Calculated properties

With DFT-r2SCAN, we obtain for YRhC2 (Amm2) (+1% uniaxial strain along [010]) a lowest zone-center optical phonon frequency (negative if imaginary) of 151.7 1/cm.
With DFT-r2SCAN, we obtain for copper bismuth vanadium oxide (CuBi2VO6) (C2/m, No. 12) (remark: doubtful: a missing or small moment may come from starting with too little spin, or none) a formation enthalpy of -1.51 eV/atom.
With DFT-PBEsol, we obtain for In3Al3P2Sb4 (P3m1, No. 156) (at 3 GPa) (remark: without LO-TO splitting) a highest phonon wavenumber at q = 0 (without LO–TO splitting) of 434 1/cm.
With SG4, we obtain for aluminum phosphide (AlP) (P42/mnm, No. 136) a lowest zone-center optical phonon frequency (negative if imaginary) of 29.41 1/cm, an average ε_∞ of 8.159, a directionally averaged long-wavelength refractive index of 2.856 and a signed birefringence (n_ε − n_ω) of -0.044. Experiment gives AlP (F-43m) an electronic permittivity of 7.54. Experiment gives AlP (sphalerite, F-43m) a refractive index of 3.1 (298 K, far infrared, below TO phonon (static)).